- LiYSeTe (P3m1, #156), same cell size and shape as LiScSeTe: HSE06 calculated smallest direct gap 3.059 eV
- ilmenite-type ZnSnO3 (R-3): GW (G₀W₀@r²SCAN) calculated smallest direct gap 3.587 eV [measured: band gap 3.7 eV (powder, optical absorption)]
- CuPN2 (I-42d, #122), [001] axis strained uniaxially by -2.4%: HSE06 calculated smallest direct gap 3.654 eV
- NaLa2TaO6 (P21/c): DD-RSH-CAM calculated smallest direct gap 7.288 eV